DFT results

## As1 In5 P4 in Imm2, No. 44, -1.5% strain applied along the [010] axis
GFN1-xTB (tight binding) results
volume: 27 Å³/atom

## As1 B1 In1 P1 in P3m1, No. 156, ε$_{biax}$ = +1.6% in the (10$\bar{1}$0) plane, all other strains zero
RPBE results
density of states within about 0.2 eV of the Fermi level: 0.056 states/eV per atom

## iron monoboride (FeB) in Pnma, No. 62, -0.5% strain applied along the [001] axis
DFT (PBEsol) results
volume: 8 Å³/atom
measured: unstrained FeB (Pnma): volume = 8.23 Å³/atom (300 K, diffraction)

## Hf1 O8 Sn3 in C222, No. 21, (001) plane strained biaxially by -2.25%
PBE0@PBE results
theoretical smallest direct gap: 5.178 eV

## Mg2 O5 Zn3 in Cm, No. 8
rigid-ion Morse (force field) results
volume: 12 Å³/atom

## YCl, sheet, -1.2% biaxial strain in its plane
PBEsol+SOC results
work function: 4.8 eV

## Ba2 O6 Sn1 Zr1 in P4/mmm, No. 123
rigid-ion Morse (force field) results
lowest optical phonon at the zone centre (negative if imaginary): 97.11 cm⁻¹

## Ge2 Sc2 Te5 in P$\bar{3}$m1, No. 164, at 2 gigapascals
GW (G₀W₀@PBE) results
theoretical band gap: 0.8 eV

## GST-124 (GeSb$_2$Te$_4$), two-dimensional (2D) nanosheet
DFT (PBE) results
remark: doubtful
ionization energy: 5.0 eV

## cadmium tetraphosphide (CdP$_4$) in P2$_1$/c, No. 14
HSEsol results
theoretical band gap: 0.8 eV
measured: band gap = 1.0 eV (monoclinic)

## iron dibromide (FeBr$_2$), two-dimensional (2D) nanosheet, under an in-plane biaxial strain of +3%
DFT (PBEsol) results
remark: without LO-TO splitting
highest zone-center phonon frequency: 223 cm-1

## Al1 N4 Sc3 in Cmmm, No. 65, +1% strain applied along the [001] axis
DFT (r2SCAN) results
remark: without LO-TO splitting
highest zone-center phonon frequency: 705 cm-1

## In6 O12 W1 in R$\bar{3}$, No. 148, (0001) plane strained biaxially by +1.5%
DFT (PBEsol) results
volume: 12 Å³/atom
measured: unstrained In6 O12 W1 (R-3): volume = 12.19 Å³/atom (diffraction)

## F18 Ge2 Mn1 Tl6 in P$\bar{3}$m1, No. 164
PBE+U results
formation energy: -2.5 eV/atom

## columbite titanium(IV) oxide, (010) plane strained biaxially by -1.2%
Buckingham (force field) results
volume: 10 Å³/atom
measured: unstrained TiO2 (P42/mnm): volume = 10.41 Å³/atom (diffraction)

## K1 O6 Ta1 Ti1 Y1 in P4mm, No. 99
PBE+D3(BJ) results
density: 6.075 g/cm³
mean distance to the nearest neighbour: 2.103 Å
lattice constant a: 3.967 Å
lattice constant c: 7.866 Å
mean distance from the Ti site to its 5 nearest neighbours: 1.982 Å

## Co3 Fe4 Ni1 in P4/mmm, No. 123
PET-OMat-S (machine-learned potential) results
volume: 11 Å³/atom

## LiMnPO4 in I-4
PET-OMat-S (machine-learned potential) results
volume: 13 Å³/atom
measured: LiMnPO4 (Pnma): volume = 10.81 Å³/atom (diffraction)

## Al1 Co6 Mo1 in P$\bar{6}$m2, No. 187, (11$\bar{2}$0) plane strained biaxially by -0.8%
DFT (PBE) results
volume: 11 Å³/atom

## Cd13 Fe1 in C2/m, No. 12, +3% strain applied along the [010] axis
DFT (PBEsol) results
volume: 20 Å³/atom

## Co1 Ir1 in R$\bar{3}$m, No. 166
DFT (PBEsol) results
remark: not the ground state; doubtful
lattice constant c: 12.41 Å

## Mg1 Se3 Te2 Zn4 in R3m, No. 160, at the lattice parameters of MgCd$_4$Se$_3$Te$_2$
PW91 results
remark: doubtful: the gap is so narrow that the bands may be inverted
mean electron effective mass: 0.06 m_e

## Co1 Zn1 in P$\bar{6}$m2, No. 187, (0001) plane strained biaxially by +0.75%
DFT (PBEsol) results
lowest optical phonon at the zone centre (negative if imaginary): 135.8 cm⁻¹

## ScNi5 in P6/mmm, -1.2% biaxial strain in the (10-10) plane
SevenNet-0 (machine-learned potential) results
energy relative to the unstrained cell: 3.485 meV/atom
mean in-plane stress, positive in tension: -3.701 GPa